Simulation summary

NiPdGe2 in Pmc21 (-3% biaxial strain parallel to (001)) was studied in DFT-PBEsol, where its mean density of states in a window of roughly ±0.2 eV centred on EF equals 0.281 states/eV per atom, its strain energy equals 13.08 meV/atom and its mean in-plane normal stress in the tension-positive convention equals -4.673 GPa.

Within DFT-PBEsol, InSc2N3 in P-3m1 is found to have an electron band mass of 0.52 mₑ.

GaB2N2P in P3m1 was studied in GLLB-SC, where its calculated minimum direct band gap equals 1.077 eV.

AlGa2As3 in Imm2 (-1.6% [010] uniaxial strain) was studied in GFN1-xTB (tight binding), where its atomic volume equals 23.0 Å³/atom.

Within DFT-PBE, ordered InGa0.5Al0.5O3 in Cm (-0.5% biaxial strain parallel to (100)) is found to have an a-axis lattice constant of 12.68 Å, a b-axis lattice constant of 3.222 Å, a c of 5.999 Å, a density of 5.777 g/cc, a mean NN distance of 1.932 Å and a shortest bond length from Ga to its first coordination sphere of 1.953 Å.

W2MoCrN4 in P-3m1 (+1.5% uniaxial strain along [11-20]) was studied in DFT-PBEsol (remark: doubtful), where its average lateral strain equals -0.340 %.

Within SevenNet-l3i5 (machine-learned potential), anti-Ruddlesden-Popper Na4OI2 is found to have an atomic volume of 25.5 Å³/atom. In experiments on Na4OI2 (I4/mmm), the volume is 25.03 Å³/atom (diffraction).

Within DFT-PBE, zinc-blende CuBr is found to have a calculated bandgap of 0.41 eV. Measurements on it find a band gap of 3.08 eV (direct).

Within DFT-PBEsol, MoSi2 in Fm-3m is found to have an E_f of 0.29 eV per atom. When MoSi2 (tetragonal, I4/mmm) is measured, the formation enthalpy is -131.9 kJ/mol.

Within PET-MAD-S 1.6 (machine-learned potential), In2Ga3AlN6 in P3m1 (+0.8% biaxial strain in the (11-20) plane) is found to have an atomic volume of 12.7 Å³/atom.

CuO in P4/nmm was studied in vdW-DF-C09 (remark: doubtful: it relaxed to a cell whose proportions differ from the given one's by over 8%), where its atomic volume equals 10.6 Å³/atom. As measured, CuO (C2/c) has a volume of 10.11 Å³/atom (diffraction).

Within HSE06@PBE, LuYSi2O7 in C2 is found to have a calculated minimum direct band gap of 6.636 eV.

Within GFN1-xTB (tight binding), MoTiS4 in P-6m2 (-1.5% axial strain along [1-100] at fixed cross-section) (remark: doubtful: it relaxed to a cell whose proportions differ from the given one's by over 8%) is found to have a strain energy of 1.722 meV/atom and a σ (uniaxial, tension positive) of -2.185 GPa.

Within DFT (LDA), Na3ClI2 in P-3m1 (+3% biaxial strain parallel to (0001)) is found to have a strain energy of 5.110 meV/atom and a mean in-plane normal stress in the tension-positive convention of 0.974 GPa.

Ga3Al3N5As in Cm (+2% biaxial strain in the (001) plane) was studied in MACE-MPA-0 (machine-learned potential), where its atomic volume equals 13.1 Å³/atom.

Within MACE-MPA-0 (machine-learned potential), thortveitite-type V2Mn2O7 (+1.2% [010] uniaxial strain) is found to have a strain energy of 0.515 meV/atom and a σ (uniaxial, tension positive) of 1.021 GPa.

Within PW91, Bi2LaLi in P4/nmm (-1.5% [110] uniaxial strain) (remark: doubtful) is found to have a mean density of states in a window of roughly ±0.2 eV centred on EF of 0.212 states/eV per atom.

Within DFT-PBEsol, Ge3S2Se in P-3m1 is found to have an incompressibility of 70 GPa.

Within DFT-r2SCAN, SnMgO2 in P4/nmm (remark: doubtful: it includes the strain energy of another functional's geometry) is found to have an E_f of -1.98 eV per atom.

Within DFT (LDA), CsKMgSe2 in P-4m2 (at 1.5 GPa) is found to have a calculated minimum direct band gap of 1.704 eV.

Within DFT-r2SCAN, AlScY2O6 in I4/m is found to have an electron band mass of 0.80 mₑ.

ordered Ge0.5Si0.5O2 in P321 was studied in MACE-MPA-0 (machine-learned potential), where its atomic volume equals 17.4 Å³/atom.

γ-TeO2 in P212121 (+0.8% uniaxial strain along [100]) was studied in DFT-PBE, where its electron band mass equals 0.72 mₑ.

Within DFT-PBEsol, a sheet of MnBr2 is found to have a CBM depth below vacuum of 4.47 eV.

Within HSE06@PBE, rock-salt AgCl in Fm-3m is found to have a calculated bandgap of 2.35 eV. Experiment gives AgCl (Fm-3m) a band gap of 3.3 eV (rock-salt, indirect).

MnRuO4 in Cmmm was studied in DFT-PBE (remark: doubtful), where its E_f equals -1.34 eV per atom.

cubic TaBiBa2O6 (+1.5% [001] uniaxial strain) was studied in PET-MAD-S 1.6+D3(BJ) (machine-learned potential), where its atomic volume equals 15.9 Å³/atom.

NiCoTi2Si2 in P21/m was studied in DFT-r2SCAN, where its E_f equals -0.82 eV per atom.

ordered Sc0.25In0.5Ga0.25N in Cm was studied in revTPSS, where its electron band mass equals 0.11 mₑ.

Within DFT-PBEsol, NbScBa2O6 in P4/mmm (-3% biaxial (001) strain at constant perpendicular cell length) (remark: doubtful) is found to have an electron band mass of 0.41 mₑ.

ZnBaNF in P4/nmm was studied in SevenNet-0 (machine-learned potential), where its lowest optical phonon frequency at Γ (imaginary shown as negative) equals 40.67 cm^-1.

Within MACE-MPA-0 (machine-learned potential), ZrPt7Si8 in Pm is found to have a lowest optical phonon frequency at Γ (imaginary shown as negative) of 31.48 cm^-1.